Computed values

At the DFT (PBEsol) level, AuCu6 (space group R-3m) (-0.5% [0001] uniaxial strain) shows a calculated band gap of 0.0 eV.
According to r2SCAN meta-GGA, WVSe2Te2 (space group P-6m2) (remark: doubtful: so small a gap may close between the k-points) has a calculated band gap of 0.0 eV.
At the r2SCAN meta-GGA level, GeZr2SiO8 (space group Cmmm) (Cmm2-type order, 80% pairs of dissimilar atoms) shows a calculated band gap of 1.9 eV.
Experimentally, GdN (Fm-3m) has a band gap of 0.95 eV (film, 95 nm, optical absorption). According to DFT (PBE), B1 GdN (at p = 4 GPa) has a calculated band gap of 0.0 eV.